Calculated properties

According to DD-r²SCANH with spin-orbit coupling, anti-ReO3 Cu3N (r2SCAN-optimized structure) has a calculated electronic band gap of 0.56 eV. Experiment gives it a band gap of 1.75 eV. At the DD-r²SCANH with spin-orbit coupling level, hexagonal InGaO3 (space group P63/mmc) (r2SCAN-optimized structure) shows a calculated electronic band gap of 4.34 eV. In the lab, InGaO3 (β-Ga2O3 type, C2/m) shows a band gap of 3.3 eV (approximate). According to vdW-DF-cx, Li2In2SiSe6 (space group Cc) has a calculated electronic band gap of 1.44 eV. In experiments on Li2In2SiSe6 (Cc), the band gap is 2.54 eV (powder). According to HSEsol, magnetite (Fe3O4) (space group Fd-3m) has a calculated electronic band gap of 0.61 eV. According to PBEsol-1/2, lacunar spinel GaV4Se8 (space group F-43m) (r2SCAN-optimized structure) has a calculated electronic band gap of 0.00 eV. In the lab, it shows a band gap of 0.17 eV (cubic lacunar spinel, single crystal, 300 K, infrared reflectivity). At the DFT (PBEsol) level, 2-MnP4 shows a calculated electronic band gap of 0.44 eV. Experimentally, MnP4 (monoclinic 8-layer (8L), C2/c) has a band gap of 0.28 eV (single crystal, thermal gap, twice the resistivity activation energy, resistivity vs temperature). According to B3LYP, tetragonal CsAuBr3 perovskite (space group I4/mmm) has a calculated electronic band gap of 2.03 eV. As measured, it has a band gap of 1.6 eV. At the r²SCAN+rVV10 level, beta-K2SO4 shows a calculated electronic band gap of 6.37 eV. According to HSE06, corrected for spin-orbit coupling, CaTe2O5 (space group P21/c) has a calculated electronic band gap of 4.84 eV. At the MS2 level, CsInTe2 (space group C2/c) shows a calculated electronic band gap of 1.75 eV. Experiment gives CsInTe2 (I4/mcm) a band gap of 2.16 eV. At the HSE06, changed by as much as spin-orbit coupling changes the semilocal one level, stibnite Sb2S3 (at the r2SCAN+rVV10 geometry) shows a calculated electronic band gap of 1.76 eV. In the lab, Sb2S3 (Pnma) shows a band gap of 1.7 eV (antimonite). At the PBE0 level, Cs2Ag2TiS4 (space group P42/mcm) (at the r2SCAN+rVV10 geometry) shows a calculated electronic band gap of 3.07 eV. Measurements on Cs2Ag2TiS4 (P42/mcm) find a band gap of 2.44 eV (optical absorption).